r2SCAN meta-GGA predicts that PdGe15Te8Se8 (space group P1) has an E$_{f}$ of -0.08 eV atom⁻¹.
r2SCAN meta-GGA gives MnGaSi (space group I4/mmm) an E$_{f}$ of -0.11 eV atom⁻¹.
r2SCAN meta-GGA gives Mg3ZnS4 (space group P-43m) an E$_{f}$ of -1.47 eV atom⁻¹.
Experimentally, Na2MoO4 (Fd-3m) has a formation enthalpy of -1470 kJ/mol (solution calorimetry). r2SCAN meta-GGA gives Na2MoO4 (space group Fd-3m) an E$_{f}$ of -2.24 eV atom⁻¹.
r2SCAN+D4 predicts that Sb$_{4}$S$_{3}$ (space group R$\bar{3}$m, no. 166) has an E$_{f}$ of -0.15 eV atom⁻¹.
r2SCAN+U gives PbMg$_{14}$FeSi$_{8}$O$_{32}$ (space group P$\bar{1}$, no. 2) an E$_{f}$ of -3.00 eV atom⁻¹.
r2SCAN meta-GGA gives Ti$_{7}$MoO$_{8}$(SO$_{4}$)$_{8}$ (space group P1, no. 1) an E$_{f}$ of -2.15 eV atom⁻¹.
r2SCAN0 predicts that BaCa$_{26}$O$_{27}$ (space group Fm$\bar{3}$m, no. 225) has an E$_{f}$ of -3.17 eV atom⁻¹.
r2SCAN+rVV10 predicts that silicon monotelluride (space group R3m, no. 160) has an E$_{f}$ of 0.23 eV atom⁻¹.
r2SCAN meta-GGA gives hafnium tungstate (space group C2/c, no. 15) an E$_{f}$ of -2.69 eV atom⁻¹.
r2SCANh predicts that Bi3InO6 (space group R-3) has an E$_{f}$ of -1.33 eV atom⁻¹.
r2SCAN meta-GGA predicts that V$_{4}$C$_{3}$ (space group Cmmm, no. 65) has an E$_{f}$ of -0.58 eV atom⁻¹.
r2SCAN meta-GGA predicts that BaLa$_{2}$BeO$_{5}$ (space group P2$_{1}$/c, no. 14) has an E$_{f}$ of -3.38 eV atom⁻¹.
r2SCAN meta-GGA gives Ba2NiScPO3 (space group P4/nmm) an E$_{f}$ of -2.59 eV atom⁻¹.
r2SCAN meta-GGA predicts that scandium digermanide (space group Cmcm, no. 63) has an E$_{f}$ of -0.57 eV atom⁻¹.
r2SCAN meta-GGA predicts that TaNiAs (space group Pnma) has an E$_{f}$ of -0.45 eV atom⁻¹.
r2SCAN+rVV10 gives BaSrAu$_{2}$Bi$_{2}$ (space group P$\bar{3}$m1, no. 164) an E$_{f}$ of -0.88 eV atom⁻¹.
r2SCAN meta-GGA predicts that CrGe$_{2}$ (space group P6$_{2}$22, no. 180) (no spin) has an E$_{f}$ of 0.25 eV atom⁻¹.
HSE06 hybrid DFT gives SrBe$_{2}$P$_{2}$ (space group I4/mmm, no. 139) an E$_{f}$ of -0.81 eV atom⁻¹.
r2SCAN meta-GGA gives BaPd$_{2}$Sb$_{2}$ (space group I4/mmm, no. 139) an E$_{f}$ of -0.86 eV atom⁻¹.
r2SCAN+rVV10 predicts that In2SnTe4 (space group I-4) has an E$_{f}$ of -0.29 eV atom⁻¹.
r2SCAN meta-GGA gives Cu$_{2}$CdSnTeSe$_{3}$ (space group Cm, no. 8) an E$_{f}$ of -0.40 eV atom⁻¹.
r2SCAN+rVV10 gives RuCd$_{3}$In$_{8}$Sn$_{4}$As$_{16}$ (space group I$\bar{4}$m2, no. 119) an E$_{f}$ of -0.22 eV atom⁻¹.
r2SCAN meta-GGA gives Eu$_{3}$NbO$_{6}$ (space group P2$_{1}$/c, no. 14) an E$_{f}$ of -3.25 eV atom⁻¹.
r2SCAN meta-GGA predicts that PrTcAl (space group Imma, no. 74) has an E$_{f}$ of -0.30 eV atom⁻¹.
r2SCAN meta-GGA gives CaMgGe3O8 (space group R-3m) (no spin) an E$_{f}$ of -2.22 eV atom⁻¹.
r2SCAN meta-GGA gives Hf$_{4}$AlP (space group I422, no. 97) an E$_{f}$ of -0.75 eV atom⁻¹.
r2SCAN+rVV10 gives CeAsO$_{3}$ (space group P2$_{1}$/c, no. 14) an E$_{f}$ of -2.66 eV atom⁻¹.
r2SCAN+rVV10 gives TlTbTe$_{2}$ (space group R$\bar{3}$m, no. 166) an E$_{f}$ of -1.24 eV atom⁻¹.
HSE06 hybrid DFT predicts that MgInGaO$_{4}$ (space group P4$_{1}$22, no. 91) has an E$_{f}$ of -2.08 eV atom⁻¹.
r2SCAN meta-GGA gives Pb2WO5 (space group C2/m) an E$_{f}$ of -1.87 eV atom⁻¹.
r2SCAN meta-GGA predicts that CeNi$_{2}$Si$_{3}$ (space group I4/mmm, no. 139) has an E$_{f}$ of -0.67 eV atom⁻¹.